Experimentally, AlN (F-43m) has a smallest direct gap of 5.93 eV (film, spectroscopic ellipsometry). G0W0@r2SCAN gives zinc-blende AlN (start: r²SCAN) a minimum direct gap from r²SCAN-based G₀W₀ of 6.31 eV and an energy of the minimum direct gap above Eg in r²SCAN-based G₀W₀ of 0.95 eV.